{"compound": "ErPtBi", "space_group": "F-43m", "system": "-1% biaxial strain in the (001) plane", "method": "r²SCAN", "remark": "doubtful: the differences between the cells may be largely numerical noise or rounding", "electronic density of states near the Fermi level (within about 0.2 eV) [states/eV per atom]": 2.251, "mean carrier speed at the Fermi energy [10⁵ m/s]": 0.358, "near-EF spin polarization [%]": -96.43}
{"compound": "monoclinic BiSbTe2Br2", "space_group": "Pm, no. 6", "system": "at the lattice parameters of BiSbTe2I2", "method": "HSE06+D3", "remark": "without LO-TO splitting", "highest Γ-point phonon frequency [cm-1]": 177}
{"compound": "Na2PbI4", "space_group": "Cmmm", "method": "r²SCAN", "cell parameter a [Å]": 9.139, "lattice parameter b [Å]": 13.03, "unit-cell edge length c [Å]": 4.599, "D_calc [g/cm3]": 4.613, "⟨dNN⟩ [Å]": 3.244}
{"compound": "orthorhombic BaY2S2Se2", "space_group": "Cccm, no. 66", "system": "at the lattice parameters of BaIn2S2Se2", "method": "r²SCAN", "remark": "without LO-TO splitting", "highest Γ-point phonon frequency [cm-1]": 368}
{"compound": "orthorhombic In2PSb", "space_group": "Pmn2_1, no. 31", "method": "vdW-DF3-opt2", "V/N [A^3/atom]": 30}
{"compound": "orthorhombic Ga3NP2", "space_group": "Imm2, no. 44", "system": "+1.6% biaxial strain in (001), no Poisson relaxation", "method": "HSE06", "computed band gap Eg [eV]": 1.1}
{"compound": "ilmenite TiNiO3", "method": "r²SCAN+rVV10", "remark": "not the ground state", "magnetization M [μ_B/atom]": 0.4, "observed": "saturation moment per atom 0.446 μB (in a saturating field, 1.5 K, pulsed-field magnetisation)"}
{"compound": "TaNi2Si2", "space_group": "I4/mmm", "method": "vdW-DF2", "electronic density of states near the Fermi level (within about 0.2 eV) [states/eV per atom]": 0.497}
{"compound": "hexagonal Ta3WN4", "space_group": "P-6m2, no. 187", "method": "PBEsol", "lowest optical phonon frequency at Γ (imaginary shown as negative) [cm-1]": 99.15}
{"compound": "CO2 phase I", "method": "r²SCAN+D3(BJ)", "lowest optical phonon frequency at Γ (imaginary shown as negative) [cm-1]": 73.44}
{"compound": "trigonal RaInO6I", "space_group": "P312, no. 149", "method": "HSEsol", "computed smallest direct gap [eV]": 3.889}
{"compound": "half-Heusler LaPdBi", "method": "PBEsol", "G_VRH [GPa]": 36.58, "modulus of elasticity (Hill average) [GPa]": 95.32, "c11 [GPa]": 142.4, "c12 [GPa]": 49.82, "c44 [GPa]": 31.23, "observed": "Young's modulus 83 GPa (half-Heusler, polycrystal, PEM)"}
{"compound": "Rh5Ni", "space_group": "P4/mmm", "system": "-2% uniaxial strain along [001]", "method": "PBEsol", "lowest optical phonon frequency at Γ (imaginary shown as negative) [cm-1]": 106.3}
{"compound": "monoclinic Na2AcYS4", "space_group": "P2/m, no. 10", "system": "pressure: 4.5 GPa", "method": "HSE06", "lowest optical phonon frequency at Γ (imaginary shown as negative) [cm-1]": 61.27}
{"compound": "Ag2GaBSe4", "space_group": "I-4", "system": "on the lattice of Ag2InBSe4", "method": "HSE06", "computed band gap Eg [eV]": 1.6}
{"compound": "tetragonal MgNiO2", "space_group": "I4_1/amd, no. 141", "system": "under biaxial strain of +1% in the (001) plane", "method": "HSE06", "remark": "not the ground state", "computed band gap Eg [eV]": 3.6}
{"compound": "tetragonal Ca3ZnN2O", "space_group": "P4/mmm, no. 123", "method": "revTPSS", "E_form [eV/atom]": -1.4}
{"compound": "trigonal GeGaSbSe", "space_group": "P3m1, no. 156", "method": "rev-vdW-DF2", "c44 [GPa]": 15.99, "νH": 0.243}
{"compound": "orthorhombic AlZrZnSn", "space_group": "Pmmm, no. 47", "method": "r²SCAN+D3(BJ)-ATM", "E_form [eV/atom]": -0.3}
{"compound": "HgZn4S4Te", "space_group": "R3m", "method": "HSE06", "average electron effective mass [m₀]": 0.16}
{"compound": "orthorhombic ScNiC2", "space_group": "Amm2, no. 38", "system": "at the lattice parameters of LaNiC2", "method": "r²SCAN", "⟨dNN⟩ [Å]": 1.859, "mean Sc-site bond distance (CN = 14) [Å]": 2.938}
{"compound": "rhombohedral Mo3AsP2", "space_group": "R32, no. 155", "method": "HSE06", "computed band gap Eg [eV]": 0.0}
{"compound": "monoclinic Cd2HgZnSe4", "space_group": "Cm, no. 8", "method": "LDA", "V/N [A^3/atom]": 26}
{"compound": "zinc-blende GaSb", "space_group": "F-43m", "method": "WC", "computed band gap Eg [eV]": 0.0, "observed": "band gap 0.67 eV (298 K)"}